Calculated properties

PBE+D3(BJ) predicts that ReVS2Se2 (P-6m2) has an electronic density of states near the Fermi level (within about 0.2 eV) of 0.638 states/eV per atom, a spin polarisation in the vicinity of the Fermi level of -11.20 % and a maximum local spin moment of 0.697 μ_B.
PET-OMAD-S (machine-learned potential) predicts that rhombohedral In3GaSb4 (R3m) has a cell volume per atom of 33.1 Å³/atom.
rSCAN predicts that rhombohedral TaVCN (R3m) (remark: doubtful: it includes the strain energy of another functional's geometry) has an enthalpy of formation of -0.93 eV atom⁻¹.
In experiments on MgO2 (Pa-3), the formation enthalpy is -148.9 kcal/mol (298 K). GGA-PBE gives cubic magnesium peroxide (MgO2) (Fm-3m) an enthalpy of formation of -1.04 eV atom⁻¹.
DFT-LDA gives monoclinic Hf2CN (C2/m) (at the lattice parameters of Nb2CN) an electronic density of states near the Fermi level (within about 0.2 eV) of 0.208 states/eV per atom.
GGA-PBE predicts that orthorhombic TiTaNbCo9 (Amm2) has a cell volume per atom of 11.9 Å³/atom.
Experiment gives SiO2 (P42/mnm) an optical gap of 8.75 eV (single crystal, 290 K, optical absorption threshold). GW (G0W0@PBE) predicts that SiO2 (Fd-3m) has a theoretical Eg (direct) of 8.464 eV.
rev-vdW-DF2 predicts that monoclinic manganese phosphorus trisulfide (MnPS3) (C2/m) (+3% (001) biaxial strain) has a cell volume per atom of 20.9 Å³/atom.
GGA-PBE gives orthorhombic TiGeO4 (Pnc2) (at the lattice parameters of SnGeO4) (remark: doubtful) a hole conductivity effective mass (directional harmonic mean) of 2.078 mₑ.
DFT-LDA predicts that orthorhombic NaZnHI2 (Pmmm) has an enthalpy of formation of -0.79 eV atom⁻¹.
Experiment gives AlN (F-43m) a static permittivity of 8.07 (film, from the ellipsometric dielectric function). PW91 gives cubic aluminum nitride (AlN) (F-43m) (-1% (111) biaxial strain) a static dielectric constant ε0 of 8.4.
PET-OMat-S+D3(BJ) (machine-learned potential) gives a nanosheet of bismuth telluride (Bi2Te3) (uniaxial Δa/a0 = +2%, with a the shortest lattice vector) an energy relative to the unstrained structure of 1.784 meV per atom and an in-plane uniaxial stress (+ tensile, − compressive) of 0.841 N/m.